PBE+D3(BJ) run on Hf4Se3S5 (space group Cm), Cm order with 50% unlike pairs finished: volume = 22.7 Å³/atom
DFT-r2SCAN run on ZrPd₄AuZn₂ (space group R3̄m), at 2.5 gigapascals finished: volume = 15.5 Å³/atom
PET-OMat-S (machine-learned potential) run on PdAu₄Cu₃Sn₄ (space group C2/m), at 3 gigapascals finished: volume = 18.3 Å³/atom
DFT-PBE run on Fe₃CoB₄ (space group Pm), +1.5% [010] uniaxial strain finished: volume = 7.9 Å³/atom
CHGNet 0.3.0 (machine-learned potential) run on rutile magnesium fluoride (space group P4₂/mnm), -0.8% (001) biaxial strain finished: volume = 11.2 Å³/atom; vs expt.: unstrained MgF2 (P42/mnm): volume = 10.73 Å³/atom (diffraction)
rev-vdW-DF2 run on YGe₂SbSe₅ (space group P3m1) finished: volume = 25.2 Å³/atom
optB88-vdW run on ordered Ba₀.₇₅Sr₀.₂₅O (space group Pm3̄m) finished: volume = 20.5 Å³/atom
DFT-PBEsol run on ordered In₀.₂₅Ga₀.₅Al₀.₂₅P (space group Cm) finished: volume = 21.4 Å³/atom
DFT-PBE run on Sr2NbZrO6 (space group P4/mmm) finished: volume = 14.0 Å³/atom
revPBE run on LiMnPO4 (space group I-4) finished: volume = 13.3 Å³/atom; vs expt.: LiMnPO4 (Pnma): volume = 10.81 Å³/atom (diffraction)
PET-OMat-S (machine-learned potential) run on rutile iridium dioxide, -1.5% (001) biaxial strain finished: volume = 10.8 Å³/atom; vs expt.: unstrained IrO2 (P42/mnm): volume = 10.68 Å³/atom (diffraction)
DFT (LDA) run on Na₃Bi₂ (space group C2/c), +1.2% [100] uniaxial strain finished: volume = 28.5 Å³/atom
SevenNet-0 (machine-learned potential) run on LiLaMo₂O₈ (space group I4̄) finished: volume = 14.0 Å³/atom
AM05 run on Ba₂RuTaO₆ (space group P4/mmm) finished: volume = 13.2 Å³/atom
DFT-PBE run on IrNiGe₂ (space group Pmn2₁) finished: volume = 15.0 Å³/atom
DFT-r2SCAN run on HfTaC₂ (space group C2/m), ordered C2/m structure finished: volume = 11.7 Å³/atom
GFN1-xTB (tight binding) run on ordered Ge₀.₁₂₅Si₀.₈₇₅ (space group P4̄m2), -2% (001) biaxial strain finished: volume = 21.8 Å³/atom
MACE-MPA-0+D3(BJ) (machine-learned potential) run on Sr3MgNb2O9 (space group P-3m1) finished: volume = 13.1 Å³/atom
PET-OMat-S (machine-learned potential) run on Al₂InBi₃ (space group P6/mmm) finished: volume = 28.3 Å³/atom
DFT-PBEsol run on In₂AlP₂As (space group P3m1) finished: volume = 24.5 Å³/atom
EAM (force field) run on γ′-Ni3Al (space group Pm-3m) finished: volume = 12.1 Å³/atom
DFT-PBE run on cubic K3Sb (space group Fm-3m) finished: volume = 39.2 Å³/atom; vs expt.: volume = 38.29 Å³/atom (diffraction)
DFT-PBE run on ordered Si₀.₅Ge₀.₅ (space group P6̄m2), at 2 gigapascals finished: volume = 21.5 Å³/atom
DFT-r2SCAN run on dolomite-type SrB2SnO6 (space group R-3) finished: volume = 12.0 Å³/atom; vs expt.: volume = 11.82 Å³/atom (diffraction)